| Formula | Space group | Case | Functional | Cell volume per atom [A^3/atom] | measured |
|---|---|---|---|---|---|
| SnHfO4 | Cmmm | - | GGA-PBEsol | 12.3 | - |
| rock-salt quicklime | - | +2.4% (001) biaxial strain | GGA-PBE | 14.7 | unstrained CaO (Fm-3m): volume = 13.92 Å³/atom (298 K, diffraction) |
| PbSnSe2 | R-3m | - | GGA-PBEsol | 27.4 | - |
| TaSiC2 | P-4m2 | - | GGA-PBEsol | 12.2 | - |
| zinc-blende ZnSe | F-43m | -0.8% (001) biaxial strain | PBE+D3 | 22.5 | unstrained ZnSe (F-43m): volume = 22.76 Å³/atom (diffraction) |
| GaAl2N3 | P3m1 | - | LDA | 10.5 | - |
| ordered Cd0.5Hg0.5Te | P-4m2 | - | GGA-PBEsol | 34.4 | - |
| layered LiRhO2 | R-3m | - | GGA-PBEsol | 9.3 | - |
| Ruddlesden-Popper Ba2SnO4 | I4/mmm | - | PET-OMat-S (machine-learned potential) | 17.1 | volume = 16.17 Å³/atom (diffraction) |
| CaPbS2 | P4/mmm | - | PET-OMAD-S (machine-learned potential) | 24.2 | - |
| AuIn2 | Fm-3m | - | PET-OMat-S (machine-learned potential) | 24.5 | volume = 22.91 Å³/atom (diffraction) |
| FeSi-type TcSi | - | - | GGA-PBEsol | 13.2 | - |
| ordered Ga0.25Sc0.25Al0.5N | R-3m | - | GGA-PBE | 9.6 | - |
| gray tin (tin) | - | at p = 4 GPa | GGA-PBEsol | 32.3 | Sn (Fd-3m) at ambient pressure: volume = 34.19 Å³/atom (diffraction) |
| B1 cesium fluoride | - | - | PET-OMAD-S (machine-learned potential) | 26.3 | volume = 27.11 Å³/atom (diffraction) |
| ilmenite-type magnesium metastannate | - | - | GGA-PBEsol | 11.3 | - |
| B2 PdCu | Pm-3m | - | r²SCAN | 13.2 | volume = 13.34 Å³/atom (diffraction) |
| ZB gallium(III) arsenide | - | - | bond-order (force field) | 22.7 | volume = 22.59 Å³/atom (diffraction) |
| B2AsSb | P-4m2 | - | PET-OMat-S (machine-learned potential) | 16.1 | - |
| wurtzite gallium(III) nitride | - | -0.75% (0001) biaxial strain | CHGNet 0.3.0+D3(BJ) (machine-learned potential) | 11.4 | unstrained GaN (P63mc): volume = 11.52 Å³/atom (diffraction) |
| ordered Mg2Sn0.25Ge0.75 | Pm-3m | - | GGA-PBEsol | 22.4 | - |
| CuAu-ordered InGaP2 | P-4m2 | - | GGA-PBE | 23.7 | - |
| ScC2 | P6/mmm | - | r2SCAN+D3(BJ) | 8.2 | - |
| ScAlAs2 | P3m1 | - | PET-MAD-S 1.6 (machine-learned potential) | 25.7 | - |